First-principles data

indium monoselenide (InSe) (space group Cm) was studied in MACE-MPA-0+D3(BJ) (machine-learned potential), where its incompressibility equals 27 GPa. In the lab, InSe (3-layer polytype, R3m) shows a bulk modulus of 24 GPa (single crystal, single-crystal X-ray diffraction under pressure).
Ti<sub>3</sub>InS<sub>6</sub> (space group P-3m1) was studied in HISS, where its near-Fermi-level density of states (DOS, window half-width ≈ 0.4 eV) equals 0.288 states/eV per atom.